Simulation summary

1. CoCO3 (space group R-3c): PET-OMATPES (a learned potential that was trained on r²SCAN), at its own relaxed structure and not DFT's ΔH$_f$ -1.3 eV per atom; vs expt.: formation enthalpy -723 kJ/mol, or -1.5 eV/atom
2. Nd$_3$Ga$_3$Ge$_2$O$_{10}$S$_3$ (space group P$\bar{6}$2c): BLYP ΔH$_f$ -2.2 eV per atom
3. Cs$_4$Ge(P$_2$Se$_6$)$_2$ (space group Pca2$_1$): BLYP (remark: it relaxed far from the starting structure) ΔH$_f$ -0.6 eV per atom
4. weissbergite (TlSbS2) (space group P-1): DFT-LDA ΔH$_f$ -0.3 eV per atom
5. CsCl-type PdAl: r²SCAN ΔH$_f$ -0.9 eV per atom; vs expt.: PdAl (phase not stated): formation enthalpy -180 kJ/mol
6. yellow-phase CsSnI$_3$ (space group Pnma): vdW-DF3-opt2 ΔH$_f$ -1.0 eV per atom
7. η-AuSn$_4$ (space group Ccce), r2SCAN-optimized structure: RPA (remark: from white Sn) ΔH$_f$ -0.1 eV per atom; vs expt.: AuSn4 (phase not stated): formation enthalpy -9.25 kcal/mol (298.15 K)
8. ErVO4 (space group I41/amd): revPBE ΔH$_f$ -2.9 eV per atom
9. defect chalcopyrite HgGa2Se4 (space group I-4): GGA-PBE ΔH$_f$ -0.5 eV per atom
10. CaZn$_2$P$_2$ (space group P$\bar{3}$m1): optB86b-vdW ΔH$_f$ -0.7 eV per atom
11. Tm2CdS4 (space group Fd-3m): vdW-DF3-opt2 ΔH$_f$ -1.8 eV per atom
12. hexagonal ReB$_2$ (space group P6$_3$/mmc): r²SCAN ΔH$_f$ -0.5 eV per atom
13. cubic Laves phase LaAl2 (space group Fd-3m): RPBE ΔH$_f$ -0.5 eV per atom; vs expt.: formation enthalpy -0.52 eV/atom (298 K)
14. CsCl-type CsAu: r²SCAN, corrected for spin-orbit coupling ΔH$_f$ -0.3 eV per atom
15. Co2MnSn (space group Fm-3m): r²SCAN+D4 ΔH$_f$ -0.2 eV per atom; vs expt.: formation enthalpy -62.5 kJ/mol (give or take 0.029, at 298 K, by direct synthesis calorimetry)
16. Cs$_5$P$_5$Se$_{12}$ (space group P$\bar{4}$): GGA-PBE ΔH$_f$ -0.6 eV per atom
17. A15 Nb$_3$Sn (space group Pm$\bar{3}$n): AM05 ΔH$_f$ -0.2 eV per atom; vs expt.: NbSn0.3333 (alloy, Pm-3n): formation enthalpy -21.59 kJ/mol (298 K, Knudsen effusion mass spectrometry at high temperature)
18. rock-salt AgBr (space group Fm-3m): MACE-MPA-0 (a learned potential that was trained on PBE), at its own relaxed structure and not DFT's ΔH$_f$ -0.3 eV per atom; vs expt.: formation enthalpy -100.4 kJ/mol, or -0.5203 eV/atom (298.15 K)
19. ErPt$_2$ (space group Fd$\bar{3}$m): revTPSS ΔH$_f$ -1.1 eV per atom; vs expt.: formation enthalpy -323.3 kJ/mol (powder, direct synthesis calorimetry)
20. hexagonal La2O2S (space group P-3m1): r²SCAN0 ΔH$_f$ -3.6 eV per atom; vs expt.: formation enthalpy -1724 kJ/mol (powder, average of compiled experimental values)
21. PrNi (space group Cmcm): GGA-PBE ΔH$_f$ -0.3 eV per atom; vs expt.: formation enthalpy -56.2 kJ/mol (by direct synthesis calorimetry)
22. MnNi (space group P4/mmm): DFT-LDA ΔH$_f$ 0.0 eV per atom
23. RhSi (space group P2$_1$/c): vdW-DF-cx ΔH$_f$ -0.8 eV per atom; vs expt.: RhSi (P213): formation enthalpy -122.17 kJ/mol
24. hexagonal CrH (space group P6$_3$/mmc): vdW-DF-cx ΔH$_f$ 0.0 eV per atom; vs expt.: formation enthalpy -6 kJ/mol, or -0.031 eV/atom (298 to 423 K)
25. vacancy-ordered double perovskite Cs$_2$SnBr$_6$: r²SCAN ΔH$_f$ -1.4 eV per atom
26. KInS$_2$ (space group C2/c): optB88-vdW ΔH$_f$ -1.1 eV per atom
27. rock-salt NaH: HSEsol ΔH$_f$ -0.2 eV per atom; vs expt.: formation enthalpy -13.6 kcal/mol, or -0.295 eV/atom (298 K)
28. orthorhombic LiInS$_2$: HSEsol ΔH$_f$ -1.1 eV per atom
29. HoIr (space group Pm$\bar{3}$m): BEEF-vdW, with its ensemble's spread ΔH$_f$ -0.9 eV per atom; vs expt.: formation enthalpy -161 kJ/mol (298 K, high temperature calorimetry)
30. NaBa$_4$Sb$_3$O$_{12}$ (space group Im$\bar{3}$m): PBE0 ΔH$_f$ -2.2 eV per atom
31. C14 ScFe$_2$: revPBE ΔH$_f$ -0.2 eV per atom
32. Ba3V2O8 (space group R-3m): RPBE ΔH$_f$ -2.8 eV per atom